Simulation summary

* hexagonal ScHS (P-6m2): r2SCAN+rVV10 bulk elastic modulus 115 GPa
* LiVN (F-43m): r2SCAN meta-GGA bulk elastic modulus 159 GPa
* Ca3P2 (R-3c): r2SCAN meta-GGA bulk elastic modulus 45 GPa
* orthorhombic Mn4Ir3Ge (Pmmm): r2SCAN meta-GGA bulk elastic modulus 175 GPa
* monoclinic Mg17Mn3V5O25 (Cm): r2SCAN+U bulk elastic modulus 169 GPa
* orthorhombic Co2PdS4 (Imma): DFT (PBEsol) bulk elastic modulus 146 GPa
* Ta6IrAu (Pm-3): r2SCAN meta-GGA bulk elastic modulus 237 GPa
* orthorhombic CuBSeS (I212121): r2SCAN meta-GGA bulk elastic modulus 109 GPa
* Rb2PbSn (C2/c): r2SCAN+rVV10 bulk elastic modulus 13 GPa
* monoclinic CuFe2GeC2O4F12 (C2/c): r2SCAN+rVV10 bulk elastic modulus 58 GPa
* V4Pd21 (I4/m): r2SCAN meta-GGA bulk elastic modulus 178 GPa
* cubic SrHgSn (F-43m): r2SCAN+rVV10 bulk elastic modulus 44 GPa
* tetragonal SrRu2As2 (I4/mmm): r2SCAN meta-GGA bulk elastic modulus 84 GPa
* cubic TmFeRh2 (Fm-3m): r2SCAN meta-GGA bulk elastic modulus 157 GPa
* La15Ni8O32 (Cm): r2SCAN meta-GGA bulk elastic modulus 149 GPa
* trigonal Si2O3NH (P31): r2SCAN+rVV10 bulk elastic modulus 49 GPa
* orthorhombic GdTiO3 (Pnma): r2SCAN+U bulk elastic modulus 188 GPa
* triclinic Fe7Sb10O18Br8 (P-1): r2SCAN+U+rVV10 bulk elastic modulus 32 GPa
* trigonal In2Se3 (P-3m1): r2SCAN+rVV10 bulk elastic modulus 35 GPa; vs expt.: In2Se3 (beta' (monoclinic, layered), C2/m): bulk modulus 41.7 GPa (powder, synchrotron XRD in diamond anvil cell)
* trigonal Ti3Ta2N4 (P-3m1): r2SCAN meta-GGA bulk elastic modulus 295 GPa
* SrMnGe (P4/nmm): r2SCAN meta-GGA bulk elastic modulus 36 GPa
* Na2HgGe (Cmcm): r2SCAN+rVV10 bulk elastic modulus 26 GPa
* orthorhombic ScMoO4 (Pbcn): r2SCAN+U bulk elastic modulus 184 GPa
* Sm2MgS4 (Fd-3m): r2SCAN meta-GGA bulk elastic modulus 64 GPa